Q: What does r2SCAN+rVV10 give for rhombohedral CuAgCl2 [R3m]?
A: The atomic volume is 20.6 A^3/atom.

Task: estimate the DFT-r2SCAN result for orthorhombic VF3 (vanadium(III) fluoride) [Imma].
Answer: calculated E_g (direct) 0.51 eV

Q: What does r2SCAN+U give for monoclinic TaCoCa2O6 [P2_1/m]?
A: The formation energy per atom is -2.85 eV atom⁻¹.

Q: What does DFT-PBE give for CeMgCo4 [F-43m]?
A: The total magnetic moment per atom is 0.63 μB/atom.

Task: estimate the r2SCAN+U result for Co19O20 [P1].
Answer: site magnetic moment (max.) 2.71 Bohr magnetons, volume magnetization μ_0M 0.22 T and energy change from FM to the most stable non-FM ordering -90 meV per magnetic atom

Task: estimate the DFT-HSE06 result for triclinic Cu2Li4S3 [P-1].
Answer: calculated E_g (direct) 2.66 eV

Task: estimate the DFT-r2SCAN result for rhombohedral Ga2Ru3Ni3Gd4 [R-3m] (remark: the magnetic order is undecided).
Answer: site magnetic moment (max.) 7.20 Bohr magnetons, volume magnetization μ_0M 1.52 T and absolute value of the spin polarization at E_F 2 %

Q: What does DFT-r2SCAN give for trigonal Al6Cr [P312] (remark: the magnetic order is undecided)?
A: The total magnetic moment per atom is 0.01 μB/atom.

Q: What does PBE linear response, mean field give for cubic Fe2Sc [Fd-3m] (transition: Curie)?
A: The MFA Curie temperature from linear-response J_ij is 901 K.

Q: What does DFT-r2SCAN give for Fe2GeN3 [Imm2]?
A: The atomic volume is 11.2 A^3/atom.

Q: What does DFT-PBE give for tetragonal AlRe2 [I4/mmm]?
A: The calculated bandgap energy is 0.00 eV.

Task: estimate the DFT-HSE06 result for tetragonal CdRb2F4 [I4/mmm].
Answer: calculated E_g (direct) 7.10 eV

Task: estimate the r2SCANh result for SrSnO3 [R-3].
Answer: atomic volume 14.6 A^3/atom
When SrSnO3 (Pnma) is measured, the volume is 13.07 Å³/atom (diffraction).

Q: What does PBEsol against the same mixture give for orthorhombic FeLuO3 (compare: mixture)?
A: The PBEsol decomposition energy ΔE_decomp (compound minus competing-phase mixture) is 18 meV atom⁻¹.

Task: estimate the DFT-HSE06 result for CsTlHfF6 [P-3].
Answer: calculated bandgap energy 7.01 eV

Q: What does DFT-HSE06 give for Li2BeC [P63/mmc]?
A: The calculated bandgap energy is 0.00 eV.

Task: estimate the r2SCAN+U+rVV10 result for K2Co3O6 [P1].
Answer: formation energy per atom -1.22 eV atom⁻¹

Q: What does DFT-r2SCAN give for orthorhombic Hf2PtO6 [Pnnm]?
A: The formation energy per atom is -2.58 eV atom⁻¹.

Q: What does r2SCAN+rVV10, under hydrostatic pressure give for scheelite-type ZnCaF4?
A: The bulk modulus K under hydrostatic loading is 80 GPa.

Q: What does DFT-PBE give for tetragonal AlSi7 [I-42m]?
A: The bulk modulus K is 79 GPa.

Task: estimate the DFT-r2SCAN result for orthorhombic Ni3CeSi2 [Cmmm].
Answer: calculated bandgap energy 0.00 eV

Q: What does r2SCAN+rVV10 give for rhombohedral LiIO3 (lithium iodate) [R-3]?
A: The formation energy per atom is -0.96 eV atom⁻¹.
In the lab, LiIO3 (P63) shows a formation enthalpy of -120.31 kcal/mol (298 K).

Task: estimate the DFT-PBE result for hexagonal Pt6HfSc [P6_3/mmc].
Answer: total magnetic moment per atom 0.00 μB/atom

Task: estimate the r2SCAN+U result for orthorhombic MnSeO3 (manganese selenite) [Pnma].
Answer: site magnetic moment (max.) 4.27 Bohr magnetons, volume magnetization μ_0M 0.00 T and energy change from FM to the most stable non-FM ordering -14 meV per magnetic atom
Experimentally, it has an ordered moment of 4.64 μB (perovskite, for Mn, 2.6 K, neutron powder diffraction).